Simulation summary

When zincblende InP is calculated with SevenNet-0+D3(BJ) (machine-learned potential), the volume is 25.5 Å³ per atom. When InP (F-43m) is measured, the volume is 25.27 Å³/atom (diffraction). When tetragonal C3N4Ti7 (I4mm) (+2% biaxial strain in the (001) plane) is calculated with DFT (PBEsol), the volume is 9.9 Å³ per atom. We ran MACE-MPA-0 (machine-learned potential) on SnSi2CGe2 (Imm2) (+1% biaxial strain in the (001) plane) (remark: doubtful: it relaxed to a cell whose proportions differ from the given one's by over 8%) and found that its volume is 19.6 Å³ per atom. We ran DFT (PBEsol) on monoclinic N8Sc7Y (P2/m) (-3% biaxial strain in the (001) plane) and found that its volume is 11.0 Å³ per atom. We ran DFT (PBE) on orthorhombic Cr6Pb4Sm (Amm2) and found that its volume is 21.6 Å³ per atom. When cubic CaO3Ru is calculated with r2SCAN meta-GGA, the volume is 11.9 Å³ per atom. As measured, CaO3Ru (Pnma) has a volume of 11.29 Å³/atom (diffraction). When cubic Al2LuO6Y (Fm-3m) (at 8 GPa) is calculated with DFT (PBEsol), the volume is 9.5 Å³ per atom. When rhombohedral ordered GaP0.8As0.2 (R3m) (at 1 GPa) is calculated with MACE-MPA-0+D3(BJ) (machine-learned potential), the volume is 20.5 Å³ per atom. We ran GFN1-xTB (tight binding) on orthorhombic B6N5Sb (Amm2) and found that its volume is 10.4 Å³ per atom. We ran optB88-vdW on PtMoTe4 (P-3m1) and found that its volume is 27.7 Å³ per atom. We ran SevenNet-l3i5 (machine-learned potential) on orthorhombic Si8TaW3 (Pmmm) and found that its volume is 13.9 Å³ per atom. When monoclinic Nb7Ti (P2/m) is calculated with DFT (PBE), the volume is 17.9 Å³ per atom.